{"compound": "Cr4Fe3Ni", "space_group": "P-4m2", "method": "DFT-PBEsol", "remark": "doubtful", "DOS within ~0.2 eV of EF [states/eV per atom]": 1.090, "spin polarization ratio near the Fermi energy [%]": -10.60, "largest local spin magnetic moment μ_spin [μB]": 0.564}
{"compound": "Hg4SSeTe2", "space_group": "I-4", "system": "biaxially strained by +1.6% in the (100) plane", "method": "DFT-r2SCAN", "length of lattice vector c [angstrom]": 12.82, "ρ_calc [g/cm³]": 7.636, "mean distance to the closest neighbouring atom [angstrom]": 2.674, "shortest Hg–neighbor distance in the first coordination shell [angstrom]": 2.600, "distance from Hg to its farthest first-shell neighbor [angstrom]": 2.850, "ε⊥ (normal to the (100) plane) [%]": -2.370}
{"compound": "YAgCuZn", "space_group": "F-43m", "method": "DFT-r2SCAN", "average volume per atom [Å^3/atom]": 18}
{"compound": "AgSb2Se4", "space_group": "R-3m", "method": "r2SCAN+D3(BJ)", "calculated band gap [eV]": 0.0}
{"compound": "Sc3Ti5N8", "space_group": "R-3m", "system": "+1% uniaxial strain parallel to [1-100]", "method": "MACE-MPA-0 (machine-learned potential)", "strain energy per atom [meV/atom]": 1.254, "uniaxial normal stress (compression negative) [GPa]": 3.897}
{"compound": "CeCoSi", "space_group": "P4/nmm", "system": "-0.75% uniaxial strain along [001]", "expt.": "unstrained CeCoSi (P4/nmm): band gap 0 eV (a metal, no gap)", "method": "DFT-PBEsol", "calculated band gap [eV]": 0.0}
{"compound": "Cd2Zn5S7", "space_group": "R3m", "method": "DFT-HSE06", "calculated band gap [eV]": 2.6}
{"compound": "KFeSe2", "space_group": "C2/c", "system": "biaxially strained by +1.5% in the (001) plane", "method": "DFT-r2SCAN", "calculated minimum vertical band gap [eV]": 1.227}
{"compound": "B2 MgY", "expt.": "bulk modulus 42 GPa (Voigt average from measured stiffnesses)", "method": "MACE-MPA-0 (machine-learned potential)", "bulk modulus B [GPa]": 43}
{"compound": "Sn6PdSe2", "space_group": "P-62m", "method": "DFT-r2SCAN", "formation energy [eV per atom]": 0.0}
{"compound": "VNi2Ge", "space_group": "I4/mmm", "method": "PET-OMat-S (machine-learned potential)", "GH [GPa]": 46.42, "E_VRH [GPa]": 128.6, "elastic stiffness coefficient c11 [GPa]": 237.8, "elastic stiffness coefficient c12 [GPa]": 171.2, "elastic stiffness coefficient c13 [GPa]": 159.5, "elastic stiffness coefficient c33 [GPa]": 226.5}
{"compound": "Ne", "space_group": "Im-3m", "system": "at 1.5 GPa", "method": "HSE06+D3", "remark": "doubtful: two programs disagree under rVV10", "average volume per atom [Å^3/atom]": 16}
{"compound": "MnFe2Co4Pt2", "space_group": "P3m1", "system": "biaxially strained by -2% in the (0001) plane", "method": "DFT-PBEsol", "calculated band gap [eV]": 0.0}
{"compound": "W2Nb2C3", "space_group": "C2/m", "method": "DFT-r2SCAN", "formation energy [eV per atom]": -0.4}
{"compound": "Co2AuCuN", "space_group": "P4/mmm", "method": "DFT-r2SCAN", "remark": "not the ground state", "average volume per atom [Å^3/atom]": 12}
{"compound": "C10H6P4O4", "space_group": "Fmmm", "method": "rVV10", "remark": "doubtful: the gap is so narrow that the bands may be inverted", "average electron effective mass [m0]": 0.16}
{"compound": "CeCu2P2", "space_group": "I4/mmm", "method": "PET-OMat-S (machine-learned potential)", "bulk modulus B [GPa]": 100}
{"compound": "Ni2GeSi", "space_group": "P21/m", "system": "biaxially strained by -1% in the (001) plane", "method": "DFT-PBEsol", "calculated band gap [eV]": 0.0}
{"compound": "Cu5Pt3", "space_group": "P4/mmm", "method": "BEEF-vdW", "remark": "doubtful: it includes the strain energy of another functional's geometry", "formation energy [eV per atom]": -0.1}
{"compound": "SbGaO3", "space_group": "P4mm", "method": "r2SCAN+D3(BJ)", "average volume per atom [Å^3/atom]": 12}
{"compound": "fcc Ar", "space_group": "Fm-3m", "system": "at 8 GPa", "method": "HSE06+D3", "remark": "doubtful", "reciprocal of the direction-averaged inverse hole effective mass [m0]": 1.343}
{"compound": "BaAl2ZrO6", "space_group": "P21/c", "system": "at 2.5 GPa", "method": "DFT-PBEsol", "average volume per atom [Å^3/atom]": 13}
{"compound": "CuAg7", "space_group": "Fm-3m", "method": "WC", "DOS within ~0.2 eV of EF [states/eV per atom]": 0.281}
{"compound": "GeSi10C5", "space_group": "P3m1", "method": "rev-vdW-DF2", "calculated band gap [eV]": 0.0}
{"compound": "SiCl4", "space_group": "I-43m", "system": "at 1.5 GPa", "method": "PBEsol+D3(BJ)", "reciprocal of the direction-averaged inverse hole effective mass [m0]": 1.719}
{"compound": "BeHgPbSe4", "space_group": "Ama2", "method": "optB86b-vdW", "DOS within ~0.4 eV of EF [states/eV per atom]": 0.384}
{"compound": "AgCuS", "space_group": "Cmcm", "system": "biaxially strained by -3% in the (001) plane", "method": "DFT-r2SCAN", "remark": "doubtful", "ε⊥ (normal to the (001) plane) [%]": 2.702}
{"compound": "CaRu2BSi2", "space_group": "P4/mmm", "method": "HSEsol", "calculated band gap [eV]": 0.0}
{"compound": "Mg2NiO3", "space_group": "P-3m1", "method": "DFT-PBEsol", "average volume per atom [Å^3/atom]": 9}
{"compound": "Sn7S2Se2Te3", "space_group": "R-3m", "system": "biaxially strained by +1.2% in the (0001) plane", "method": "DFT-PBEsol", "calculated band gap [eV]": 0.0}
{"compound": "TaMoCo5Rh", "space_group": "P4/mmm", "method": "DFT-PBEsol", "DOS within ~0.2 eV of EF [states/eV per atom]": 0.920, "GH [GPa]": 156.9, "E_VRH [GPa]": 397.6, "elastic stiffness coefficient c11 [GPa]": 443.6, "elastic stiffness coefficient c12 [GPa]": 212.2, "elastic stiffness coefficient c13 [GPa]": 205.1}
{"compound": "Mn2Fe2CoNi3", "space_group": "Fmmm", "method": "PET-OMat-S (machine-learned potential)", "remark": "doubtful: the cells may differ in a second way, such as a distortion that only some of them made, so their differences needn't come from the stated change", "bulk modulus B [GPa]": 124}